1. NiO3Sm in Pnma, orthorhombic: PBE (remark: 4f moments left out) largest local moment 0.75 μ_B, magnetization 0.20 T, absolute spin polarisation at the Fermi level 4 %, energy by which FM order is favored over the best competing order 1 meV per magnetic atom
2. CaN2 in Pa-3, cubic: r²SCAN+rVV10 largest local moment 0.35 μ_B, magnetization 0.00 T, energy by which FM order is favored over the best competing order -30.3 meV per magnetic atom
3. BiCmBr6 in R-3, rhombohedral: r²SCAN+rVV10 (remark: the magnetic order is undecided) largest local moment 6.75 μ_B, magnetization 0.28 T, energy by which FM order is favored over the best competing order 0.0 meV per magnetic atom
4. GdNaPb2Te4 in I4/mmm, tetragonal: r²SCAN+rVV10 largest local moment 7.04 μ_B, magnetization 0.00 T, energy by which FM order is favored over the best competing order -5 meV per magnetic atom
5. CoMo4O6(OH)2 in C2: r²SCAN+U largest local moment 2.53 μ_B, magnetization 0.00 T, energy by which FM order is favored over the best competing order -162 meV per magnetic atom
6. Fe2O5Sr3 in Cmmm, orthorhombic: r²SCAN+U largest local moment 3.37 μ_B, magnetization 0.00 T, energy by which FM order is favored over the best competing order -102 meV per magnetic atom [experimental value: Fe2O5Sr3 (Immm): ordered moment = 2.76 μB (for Fe, 1.4 K, neutron powder diffraction)]
7. CrF6Rb2 in P-3m1, trigonal: r²SCAN+rVV10 (remark: the magnetic order is undecided) largest local moment 1.61 μ_B, magnetization 0.17 T, energy by which FM order is favored over the best competing order 0.0 meV per magnetic atom
8. As2CoK2 in Cmcm, orthorhombic: r²SCAN+rVV10 (remark: the magnetic order is undecided) largest local moment 1.55 μ_B, magnetization 0.16 T, absolute spin polarisation at the Fermi level 16 %, energy by which FM order is favored over the best competing order 0.0 meV per magnetic atom
9. CuP2Ti5 in C2, monoclinic: r2SCAN (remark: the magnetic order is undecided) largest local moment 0.45 μ_B, magnetization 0.08 T, absolute spin polarisation at the Fermi level 2 %, energy by which FM order is favored over the best competing order -1.4 meV per magnetic atom
10. NiV2Se4 in C2/m: r2SCAN largest local moment 1.85 μ_B
11. Al6Fe6Ti in Immm, orthorhombic: r2SCAN largest local moment 2.16 μ_B, magnetization 0.79 T, absolute spin polarisation at the Fermi level 17 %
12. B2CoW in Pnma, orthorhombic: r2SCAN largest local moment 0.16 μ_B, magnetization 0.06 T, absolute spin polarisation at the Fermi level 12 %, energy by which FM order is favored over the best competing order 0.0 meV per magnetic atom
13. CaCu5-type Fe5Gd: r2SCAN largest local moment 7.41 μ_B, magnetization 0.65 T, absolute spin polarisation at the Fermi level 62 %, energy by which FM order is favored over the best competing order -92.2 meV per magnetic atom [experimental value: saturation magnetisation = 0.45 T (hexagonal, 293 K)]
14. Pt3Sc3V2 in P63/mcm, hexagonal: r2SCAN largest local moment 1.78 μ_B, magnetization 0.00 T, absolute spin polarisation at the Fermi level 0.0 %, energy by which FM order is favored over the best competing order -88 meV per magnetic atom
15. Li2Rh3Sr in P6/mmm, hexagonal: r2SCAN largest local moment 0.77 μ_B, magnetization 0.00 T, absolute spin polarisation at the Fermi level 0.0 %, energy by which FM order is favored over the best competing order -8 meV per magnetic atom
16. As2Fe2Li in P4mm, tetragonal: r2SCAN largest local moment 2.76 μ_B, magnetization 0.00 T, absolute spin polarisation at the Fermi level 0.0 %, energy by which FM order is favored over the best competing order -142 meV per magnetic atom
17. ordered MnI1.5Cl0.5 in C2, monoclinic: r²SCAN+U+rVV10 largest local moment 4.32 μ_B, magnetization 0.00 T, energy by which FM order is favored over the best competing order -35 meV per magnetic atom
18. Sr6Ni2O9 in I4/m: r²SCAN+U largest local moment 1.87 μ_B, magnetization 0.00 T, energy by which FM order is favored over the best competing order -5 meV per magnetic atom
19. NbCo2Pt in I4/mmm: r2SCAN largest local moment 1.85 μ_B, magnetization 0.00 T, absolute spin polarisation at the Fermi level 0.0 %, energy by which FM order is favored over the best competing order -86 meV per magnetic atom
20. BN4U5 in I4/m, tetragonal: r2SCAN (remark: the magnetic order is undecided) largest local moment 1.55 μ_B, magnetization 0.03 T, absolute spin polarisation at the Fermi level 5 %, energy by which FM order is favored over the best competing order -1 meV per magnetic atom
21. CmBO3 in P21/m, monoclinic: r2SCAN largest local moment 6.42 μ_B, magnetization 0.00 T, energy by which FM order is favored over the best competing order -5 meV per magnetic atom
22. Li2MgNi3O6 in C2/m: r2SCAN largest local moment 1.62 μ_B, magnetization 0.00 T, energy by which FM order is favored over the best competing order -3.7 meV per magnetic atom
23. MnMoN2 in R3m: r2SCAN largest local moment 3.83 μ_B, magnetization 0.00 T, energy by which FM order is favored over the best competing order -235 meV per magnetic atom
24. CoN2Sr2 in I4/mmm, tetragonal: PBE largest local moment 1.24 μ_B, magnetization 0.21 T, absolute spin polarisation at the Fermi level 12 %, energy by which FM order is favored over the best competing order 8 meV per magnetic atom
25. MoOF2 in Imma: r²SCAN+U largest local moment 1.21 μ_B, magnetization 0.36 T, energy by which FM order is favored over the best competing order 7 meV per magnetic atom
26. LiGdAu2P2 in P-3m1: r2SCAN (remark: the magnetic order is undecided) largest local moment 7.02 μ_B, magnetization 0.74 T, absolute spin polarisation at the Fermi level 21 %, energy by which FM order is favored over the best competing order 2 meV per magnetic atom
27. FeRhO4 in I41md: r²SCAN+U largest local moment 3.71 μ_B, magnetization 0.57 T, absolute spin polarisation at the Fermi level 83 %, energy by which FM order is favored over the best competing order 17.6 meV per magnetic atom
28. La8Sb3I8 in P-3m1: r2SCAN largest local moment 0.34 μ_B, magnetization 0.03 T, absolute spin polarisation at the Fermi level 12 %, energy by which FM order is favored over the best competing order 0.0 meV per magnetic atom
29. Co4Mn3Si in Im-3m, cubic: r2SCAN largest local moment 3.05 μ_B, magnetization 1.70 T, absolute spin polarisation at the Fermi level 92 %, energy by which FM order is favored over the best competing order 98 meV per magnetic atom
30. F6MnU in R-3, rhombohedral: r²SCAN+rVV10 largest local moment 4.20 μ_B, magnetization 0.67 T, energy by which FM order is favored over the best competing order 5 meV per magnetic atom
31. F6PdRu in R-3, rhombohedral: r²SCAN+rVV10 largest local moment 1.33 μ_B, magnetization 0.00 T
32. AlCoLu in R-3m, rhombohedral: r2SCAN largest local moment 1.63 μ_B, magnetization 0.00 T, absolute spin polarisation at the Fermi level 0.0 %, energy by which FM order is favored over the best competing order -8 meV per magnetic atom